When a (001) slab of FeSi-type RuSi in P2$_1$3, no. 198 (slab thickness = 9.5 Å) is calculated with HSE, the WF is 4.82 eV. When GaBAs2 in R3m is calculated with rSCAN, the theoretical largest E$_g$ near the Fermi energy is 0.483 eV and the theoretical energy separation between the highest filled and lowest empty states is 0.483 eV. When Al5InPAs5 in Pm is calculated with r²SCAN, the enthalpy of formation is -0.59 eV per atom. When a (001) slab of rock-salt ScN (slab thickness = 8.9 Å) is calculated with GGA-PBEsol, the mean density of states in a window of roughly ±0.2 eV centred on E$_F$ is 0.016 states/eV per atom. When a neutral H interstitial in GeSi5N8 in Pm (28-atom cell) is calculated with GGA-PBEsol, the maximum change in position of a host atom is 0.467 angstrom. When BiSb3Te6 in Cm is calculated with r²SCAN, the mean density of states in a window of roughly ±0.4 eV centred on E$_F$ is 0.116 states/eV per atom. When ordered Cd$_{0.5}$Zn$_{0.5}$Se in P3m1, no. 156 is calculated with HSE06@PBE, the theoretical electronic band gap is 1.75 eV. When Cd0.5Zn0.5Se (alloy, F-43m) is measured, the band gap is 2.1 eV (experimental value quoted from Adachi's 2009 compilation). We ran GGA-PBEsol on a neutral Cd vacancy (next to 1 S and 3 Se) in ordered CdS$_{0.25}$Se$_{0.25}$Te$_{0.5}$ in R3m, no. 160 (cell size N$_{atoms}$ = 32) and found that its theoretical largest E$_g$ near the Fermi energy is 0.456 eV and its theoretical energy separation between the highest filled and lowest empty states is 0.000 eV.